{"formula": "CdZn6Se3Te4", "sg": "R3m", "case": "+2% biaxial strain in the (0001) plane", "xc": "Stillinger-Weber (force field)", "energy relative to the unstrained structure [meV per atom]": 7.282, "mean in-plane stress σ∥ (positive = tensile) [GPa]": 2.102}
{"formula": "rock-salt vanadium(III) nitride", "sg": "Fm-3m, No. 225", "case": "using the VC cell parameters", "xc": "PW91", "calculated bandgap energy [eV]": 0.00, "experiment": "unstrained VN (NaCl type, Fm-3m): band gap 0 eV (a metal, no gap)"}
{"formula": "trigonal ordered In₀.₅Al₀.₅P₀.₅As₀.₅", "sg": "P3m1, No. 156", "xc": "LDA", "atomic volume [A^3/atom]": 23.8}
{"formula": "CsRbAl2Cl6", "sg": "F-43m", "case": "on the lattice of CsRbTl2Cl6", "xc": "r2SCAN", "calculated bandgap energy [eV]": 3.33}
{"formula": "tetragonal tungsten silicide", "xc": "r2SCAN", "atomic volume [A^3/atom]": 13.4, "experiment": "volume 13.48 Å³/atom (diffraction)"}
{"formula": "cuprite (red copper oxide)", "case": "under uniaxial strain of -1.5% in the [111] direction", "xc": "rigid-ion Morse (force field)", "atomic volume [A^3/atom]": 12.9, "experiment": "unstrained Cu2O (Pn-3m): volume 12.96 Å³/atom (diffraction)"}
{"formula": "zircon (ZrSiO₄)", "case": "under uniaxial strain of -0.75% in the [001] direction", "xc": "WC", "remark": "doubtful", "average electron effective mass [mₑ]": 2.77}
{"formula": "orthorhombic Hf₄CN₃", "sg": "Cmmm, No. 65", "xc": "r2SCAN", "mean density of states in a window of roughly ±0.2 eV centred on EF [states/eV per atom]": 0.242}